YScAl2N4 (Pmm2)
functional: HSE06
calculated smallest valence-to-conduction band gap at the same k-point: 2.039 eV

GeSi5C5Sn (R3)
functional: RPBE
calculated smallest valence-to-conduction band gap at the same k-point: 2.212 eV

aluminum niobate (Imm2), +2% biaxial strain in the (001) plane
functional: HSE06@PBE
calculated smallest valence-to-conduction band gap at the same k-point: 5.719 eV

In2GaP2As (Imm2), +1.5% biaxial strain in the (001) plane
functional: GW (G0W0 from PBE)
calculated smallest valence-to-conduction band gap at the same k-point: 0.661 eV

Li4ZrCO6 (C2), at 16 GPa
functional: HSE06
calculated smallest valence-to-conduction band gap at the same k-point: 6.162 eV

InLiH2F2 (R3m)
functional: mBJ
calculated smallest valence-to-conduction band gap at the same k-point: 5.410 eV

Al3BAs4 (Cm)
functional: HSE06@PBE
calculated smallest valence-to-conduction band gap at the same k-point: 0.941 eV

Cd2AsI (P3m1)
functional: PBEsol0
calculated smallest valence-to-conduction band gap at the same k-point: 0.982 eV

aluminum nitride, +2.4% uniaxial strain along [0001], other dimensions held
functional: GW (G0W0 from PBE)
calculated smallest valence-to-conduction band gap at the same k-point: 5.526 eV
lab value: unstrained AlN (P63mc): band gap 6.3 eV (direct)

hexagonal boron nitride, started as P63/mmc
functional: GW (G0W0 from PBE)
calculated smallest valence-to-conduction band gap at the same k-point: 4.929 eV
lab value: BN (hexagonal (layered), P63/mmc): smallest direct gap 6.42 eV (film, 300 K, photocurrent excitation spectroscopy)

Ge2Al2O5 (P-3m1), on the lattice of Ge2Ga2O5
functional: LDA
calculated smallest valence-to-conduction band gap at the same k-point: 0.816 eV

β-silicon carbide, +1% biaxial strain in the (001) plane
functional: GW (G0W0 from LDA)
calculated smallest valence-to-conduction band gap at the same k-point: 5.660 eV
lab value: unstrained SiC (3C, F-43m): smallest direct gap 6.0 eV (298 K)

ordered Mg0.5Zn0.5O (R-3m), +2.4% biaxial strain in the (0001) plane
functional: GLLB-SC
calculated smallest valence-to-conduction band gap at the same k-point: 5.008 eV
lab value: Mg0.5Zn0.5O (alloy, P63mc): band gap 4.5 eV (film)

ordered MoS0.5Se1.5 (P3m1), +1% biaxial strain in the (0001) plane
functional: GLLB-SC
calculated smallest valence-to-conduction band gap at the same k-point: 1.287 eV

LiSAF (P312), on the lattice of LiCaAlF6
functional: PBEsol
calculated smallest valence-to-conduction band gap at the same k-point: 7.939 eV
lab value: unstrained LiSrAlF6 (P-31c): optical gap 10.4 eV (optical absorption edge)

ordered Ga0.75In0.25N (Cm)
functional: WC
calculated smallest valence-to-conduction band gap at the same k-point: 1.037 eV
lab value: Ga0.75In0.25N (alloy, P63mc): band gap 2.55 eV (film, 105 nm, 295 K, optical transmission)